First-principles data

Sc4SnGeSe2 (space group P2/m)
functional: vdW-DF3-opt2
electronic density of states near the Fermi level (within about 0.2 eV): 0.288 states/eV per atom

Rh$_{3}$MoTi$_{4}$ (space group P4/mmm, No. 123)
functional: PBEsol
ΔE$_{f}$: -0.64 eV atom⁻¹

C$_{22}$H$_{32}$S$_{4}$ (space group P$\bar{1}$, No. 2)
functional: PBEsol+D3(BJ)
remark: doubtful: it includes the strain energy of another functional's geometry
ΔE$_{f}$: -0.10 eV atom⁻¹

L10 FePt
functional: PET-OMat-S (machine-learned potential)
remark: not the ground state
ΔE$_{f}$: -0.23 eV atom⁻¹
observed: formation enthalpy -45.9 kJ/mol (give or take 0.02)

BaSiV2O8 (space group P-3m1)
functional: PBEsol
computed minimum direct band gap: 2.960 eV

Hf2Sn3S4Se6 (space group P3m1)
functional: HSE06+D3(BJ)
computed bandgap: 1.14 eV

Li3N (space group Pm-3m)
functional: HSE06
computed minimum direct band gap: 2.651 eV

calcium metavanadate (space group C2/m, No. 12), -1.5% uniaxial strain along [010], other dimensions held
functional: LDA
computed minimum direct band gap: 2.739 eV

PbCdNa$_{2}$O$_{4}$ (space group P2/m, No. 10)
functional: MACE-MPA-0 (machine-learned potential)
remark: without LO-TO splitting
ω$_{max}$(Γ): 477 cm⁻¹

Ba2Mg2Sb3 (space group C2/m), +1% uniaxial strain along [001]
functional: r2SCAN
remark: doubtful
electron effective mass m*: 0.47 m_0

corundum-type dititanium trioxide, +3% uniaxial strain along [1-100]
functional: SOGGA11
electronic density of states near the Fermi level (within about 0.2 eV): 0.493 states/eV per atom

TiZrThO$_{6}$ (space group Cm, No. 8)
functional: HSE06
shortest center-to-vertex distance in the Th coordination polyhedron: 2.308 Å
longest center-to-vertex distance in the Th coordination polyhedron: 2.356 Å

MgPt4Zn3 (space group I4/mmm), -2.4% biaxial strain in the (100) plane
functional: r2SCAN
unit-cell parameter c: 13.66 Å
mass per unit volume: 14.69 g/cm^3
average distance from each atom to its closest neighbor: 2.606 Å
shortest center-to-vertex distance in the Zn coordination polyhedron: 2.593 Å
longest center-to-vertex distance in the Zn coordination polyhedron: 2.880 Å
out-of-plane strain normal to (100): 2.662 %

TlTe (space group I4/mcm), on the lattice of TlSe
functional: BLYP
computed bandgap: 0.00 eV

GaIn$_{5}$Sb$_{6}$ (space group C222, No. 21), +1% biaxial strain in the (010) plane
functional: MACE-MPA-0 (machine-learned potential)
atomic volume: 35.2 Å3/atom

ZnNa$_{2}$SiSe$_{4}$ (space group I$\bar{4}$, No. 82), at 2 GPa
functional: vdW-DF
electron effective mass m*: 0.23 m_0

CoCr$_{3}$ (space group Pm$\bar{3}$n, No. 223), on the lattice of Cr3Pd
functional: PBEsol+DMFT
computed bandgap: 0.00 eV

MoSe2 (space group P21/m), -2.4% biaxial strain in the (001) plane
functional: r2SCAN+D3(BJ)
remark: doubtful: the average over energy may be far from the value at the Fermi level itself, and can even change the other way
electronic density of states near the Fermi level (within about 0.2 eV): 0.187 states/eV per atom

Mn5Ir4 (space group I4/mmm), at 6 GPa
functional: v2-sregTM
remark: not the ground state; doubtful: the run may have ended in a false, metastable or unconverged electronic or spin state
net magnetization: 0.54 μB/atom

RuZrTaN2 (space group R3m)
functional: r2SCAN
atomic volume: 12.4 Å3/atom

Ti3Sn (space group Cmcm), +3.38% shear strain between [100] and [010]
functional: LDA
electronic density of states near the Fermi level (within about 0.2 eV): 1.057 states/eV per atom

Nb$_{2}$NiS$_{4}$Se$_{2}$ (space group C2/m, No. 12), +2.4% shear strain between [001] and [010]
functional: HSE06+D3(BJ)
computed bandgap: 0.00 eV

Zn$_{6}$Cu$_{3}$Ta$_{2}$Hf (space group Cmm2, No. 35)
functional: PET-OMat-S (machine-learned potential)
ΔE$_{f}$: -0.05 eV atom⁻¹

ZnPtHfMg (space group F$\bar{4}$3m, No. 216)
functional: TM
computed bandgap: 0.00 eV